First-principles data

Calculations on Pb<sub>2</sub>AlTaO<sub>6</sub> (space group Fm-3m, #225) with HSE06 yield a theoretical band gap E<sub>g</sub> of 3.8 eV.
Calculations on Fe<sub>2</sub>ZnSi (space group P4/mmm, #123) (uniaxial [001] strain of +4.5%, laterally clamped) with PBEsol+DMFT yield a theoretical band gap E<sub>g</sub> of 0.0 eV.
With HSEsol, we obtain for GePBr (space group P63mc) (at 3 GPa) a theoretical band gap E<sub>g</sub> of 0.4 eV.
With PBEsol, we obtain for In<sub>6</sub>GaAs<sub>6</sub>Sb (space group R3m, #160) ((0001) in-plane biaxial strain of +3.6%) a theoretical band gap E<sub>g</sub> of 0.0 eV.
Calculations on C4H8N2S2 (space group C2/c) with HISS yield a theoretical band gap E<sub>g</sub> of 5.5 eV.
With HSE06+D3, we obtain for CdClI (space group P21/m) a theoretical band gap E<sub>g</sub> of 3.5 eV.
With SCAN0, we obtain for barium sulphide (space group P6<sub>3</sub>/mmc, #194) (+4.5% shear deformation between [0001] and [11-20]) a theoretical band gap E<sub>g</sub> of 3.7 eV. When unstrained BaS (Fm-3m) is measured, the band gap is 3.88 eV.
With SCAN0, we obtain for Nb<sub>4</sub>Fe<sub>2</sub>NiPtSn<sub>4</sub> (space group I-4, #82) a theoretical band gap E<sub>g</sub> of 1.6 eV.
Calculations on Al<sub>3</sub>Sc<sub>2</sub>In<sub>2</sub>N<sub>7</sub> (space group I4/mmm, #139) ((001) in-plane biaxial strain of -1.5%) with LDA yield a theoretical band gap E<sub>g</sub> of 0.4 eV.
With mBEEF, we obtain for PbHg2ZnS4 (space group R3m) a theoretical band gap E<sub>g</sub> of 0.9 eV.
Calculations on CsMgZn3As3 (space group Pmm2) with WC yield a theoretical band gap E<sub>g</sub> of 0.2 eV.
With M06-HF, we obtain for sodium hydrogen selenide (space group P4/nmm, #129) a theoretical band gap E<sub>g</sub> of 8.0 eV.
Calculations on La<sub>4</sub>PdO<sub>7</sub> (space group C2/m, #12) with MS1 yield a theoretical band gap E<sub>g</sub> of 1.0 eV.
With HSE06, we obtain for RuNi<sub>2</sub>Cu<sub>3</sub> (space group Pm, #6) ((010) in-plane biaxial strain of +1%) a theoretical band gap E<sub>g</sub> of 0.0 eV.
Calculations on In<sub>2</sub>SiSTe<sub>2</sub> (space group P3m1, #156) with r²SCAN yield a theoretical band gap E<sub>g</sub> of 0.0 eV.
With HSE06+D3, we obtain for scandium oxyiodide (space group C2/m, #12) ((100) biaxial strain, ε<sub>∥</sub> = -3%, ε<sub>⊥</sub> = 0) a theoretical band gap E<sub>g</sub> of 3.0 eV.